Calculated properties

tetragonal AuBi₃ in P4/mmm (at 4 GPa) was studied in r2SCAN+D3(BJ), where its calculated band gap equals 0.00 eV.

Within LDA, monoclinic As₄BGa₂Sc in Pm (remark: doubtful: the gap is so narrow that the bands may be crossed or inverted) is found to have a calculated band gap of 0.09 eV.

Within MS2, marcasite-type iron diselenide is found to have a calculated band gap of 0.97 eV. Measurements on it find a band gap of 0.9 eV.

Na2LiNi3O6 in P-1 was studied in PBEsol, where its calculated band gap equals 0.00 eV.

Within LDA, monoclinic ordered Na₀.₅Li₀.₅TiO₂ in C2/m (+1% biaxial strain in the (001) plane) is found to have a calculated band gap of 0.00 eV.

Within PBE0, Ba2ZrTiO6 in P4/mmm (-4.5% biaxial strain in the (001) plane) is found to have a calculated band gap of 4.02 eV. Measurements on unstrained Ba2ZrTiO6 (alloy, Pm-3m) find a band gap of 3.3 eV (diffuse reflectance).

Within HSE06@PBE, a sheet of In2TaNbP4I4 (on the lattice of In2TaNbP4Br4) is found to have a calculated band gap of 0.72 eV.

Within PBEsol, monoclinic ordered InP₀.₃₇₅As₀.₆₂₅ in Pm (+1% biaxial strain in the (001) plane) is found to have a calculated band gap of 0.00 eV.